{"formula": "VBiCaO₅", "sg": "Pbca", "xc": "r2SCAN", "energy separation between the two highest valence bands [eV]": 0.00}
{"formula": "Ga₅Ni₂La", "sg": "Immm", "xc": "r2SCAN", "mean Bader charge on lanthanum atoms [e]": 1.52, "mean Bader charge on nickel atoms [e]": -0.70, "mean Bader charge on gallium atoms [e]": -0.02}
{"formula": "diindium triselenide", "sg": "I4₁/amd", "xc": "r²SCAN+rVV10", "atomic volume [Å³/atom]": 27.1, "experiment": "In2Se3 (R-3m): volume = 27.85 Å³/atom (diffraction)"}
{"formula": "MoRu3", "sg": "Imm2", "xc": "r2SCAN", "shortest Mo–Ru distance [Å]": 2.65, "closest Ru–Ru contact distance [Å]": 2.67}
{"formula": "manganese(II) tungstate", "sg": "Cmcm", "xc": "r²SCAN+U", "magnetic moment per atom [Bohr magnetons per atom]": 0.00}
{"formula": "Ni₄LaSi₄", "sg": "I4/m", "xc": "r2SCAN", "ρλ along the worst axis [×10⁻¹⁶ Ω m²]": 23.0}
{"formula": "TiNi4Ga3", "sg": "P4/mmm", "xc": "r2SCAN", "interband ε2 at 3 eV": 14, "interband ε2 at 5 eV": 8.8}
{"formula": "Mn₂K₃S₄", "sg": "C2/c", "xc": "r²SCAN+rVV10", "magnetic moment per atom [Bohr magnetons per atom]": 0.00}